At the OFR2 level, ZrPtSi (space group Pnma) shows a calculated band gap of 0.00 eV.
According to PBEsol, BeO (beryllia) (space group P63/m) has a transverse speed of sound in a polycrystal of 6.216 km/s and an elastic Debye temperature of 1022 K. As measured, BeO (P63mc) has a transverse speed of sound of 7.03 km/s (ceramic, sample density 2.84 g/cm3, not fully dense) and a Debye temperature of 1173 K.
According to r2SCAN, CsRbLiInH6 (space group P3m1) (remark: without LO-TO splitting) has a top optical phonon of 1374 cm⁻¹.
At the r2SCAN+D3(BJ) level, 2H-tungsten diselenide (space group P63/mmc) ((0001) biaxial strain, ε = +2.25%) shows a volume of 21.3 Å³ per atom. Experiment gives unstrained WSe2 (P63/mmc) a volume of 20.26 Å³/atom (diffraction).